## Co2CeGe2 in I4/mmm
DFT-PBEsol results
a-axis length: 4.006 Å
lattice parameter c: 9.842 Å
crystal density: 8.481 g/cm3
average nearest-neighbour interatomic distance: 2.477 Å
smallest interatomic separation: 2.318 Å
lab value: a = 4.09, c = 10.23 Å (ThCr2Si2-type tetragonal, 300 K, powder x-ray diffraction)

## ordered Mg0.25Zn0.75La in Pmmm, strontium at the lanthanum position (Sr_La) (next to 6 La, 2 Mg and 6 Zn), on 1 of 16 sublattice sites
DFT-r2SCAN results
a-axis length: 3.820 Å
unit-cell edge length b: 5.388 Å
lattice parameter c: 10.77 Å
average of the 14 shortest interatomic distances from the doping site: 3.554 Å
ΔV/V (per-atom volumes): 0.595 %